Calculated properties

Formula & Symmetry & System & experiment & Method & Remark & Result \\
\hline
HfN (hafnium nitride) & No. 194 & neutral interstitial N, 36-atom simulation cell, N-rich chemical potentials & - & PBEsol & - & E_form 3.0 eV \\
(110)-oriented B2 NiMn surface & No. 221 & 4.1 Å thick film & - & PBE & - & density of states within about 0.2 eV of the Fermi energy 0.620 states/eV per atom; spin polarization near the Fermi level -28.01 %; maximum spin magnetic moment on a single atom 3.592 μB \\
Mg6ZnS7 & No. 166 & neutral S on the Mg site (site 3 of 3), relative to the pure elements, supercell of 42 atoms & - & LDA & doubtful: it includes the strain energy of another functional's geometry & E_form 5.3 eV \\
Rb2PdC2 & No. 164 & C-site P, -0.75% (0001) epitaxial strain, dopant fraction 1/12 & - & PBE & - & maximum spin magnetic moment on a single atom 0.079 μB \\
NaLiCr2F8 & Immm & Co substituting for Cr, 1 in 6 & - & PBEsol & - & unit cell dimension a 6.078 angstrom; lattice parameter b 6.550 angstrom; length of lattice vector c 7.124 angstrom; average of the 6 shortest interatomic distances from the doping site 1.995 angstrom; relative change in volume per atom -0.134 % \\
Fe2Ni & No. 139 & - & - & PBEsol & - & unit cell dimension a 2.442 angstrom; length of lattice vector c 10.94 angstrom; calculated density 8.674 g/cm3; nearest-neighbor distance averaged over all atoms 2.442 angstrom; shortest nearest-neighbor distance 2.442 angstrom \\
MnCoNi6 & No. 123 & neutral Mn on the Ni site (next to 4 Mn and 8 Ni), cell size N_atoms = 32 & - & PBEsol & - & density of states within about 0.4 eV of the Fermi energy 1.269 states/eV per atom; spin polarization near the Fermi level -37.26 %; net magnetic moment of the simulation cell (spin only) 35.94 μB; maximum spin magnetic moment on a single atom 3.088 μB \\
WSSe & No. 156 & - & WSSe (alloy, P63/mmc): optical gap 1.77 eV (1 layer, micro-photoluminescence peak) & r2SCAN & - & calculated direct band gap 1.323 eV \\
Ni3Al4 & No. 12 & - & - & PBE & - & E_form -0.4 eV atom⁻¹ \\
ZnCl2 (zinc chloride) & No. 166 & isolated sheet, 2 monolayers & - & r2SCAN+rVV10 & - & valence band maximum below the vacuum level 8.2 eV \\
AlF3 & Cmcm & neutral F vacancy (site 1 of 4), 24-atom cell & - & LDA & - & net magnetic moment of the simulation cell (spin only) 1 μB; maximum spin magnetic moment on a single atom 0.530 μB \\
WVS2Se2 & No. 156 & - & - & r2SCAN & doubtful: it includes the strain energy of another functional's geometry & E_form -0.9 eV atom⁻¹ \\